Crystal & Symmetry & Method & Formation energy from the elements [eV/atom] & measured \\
\hline
LiMoN$_{2}$ & P6$_{3}$/mmc & DFT (r2SCAN) & -0.65 & LiMoN2 (R3): formation enthalpy = -390 kJ/mol, or -1 eV/atom (high-temperature calorimetry) \\
SrIn & Fdd2 & DFT (r2SCAN) & -0.57 & - \\